First-principles data

Experimentally, LaScO3 (Pnma) has a volume of 13.31 Å³/atom (diffraction). We ran PBEsol on lanthanum scandate in P3m1, trigonal and found that its average volume per atom is 14 Å³/atom.
Experimentally, LuCu2In (Fm-3m) has a volume of 17.24 Å³/atom (diffraction). When Heusler LuCu2In in Fm-3m is calculated with PBE, the average volume per atom is 18 Å³/atom.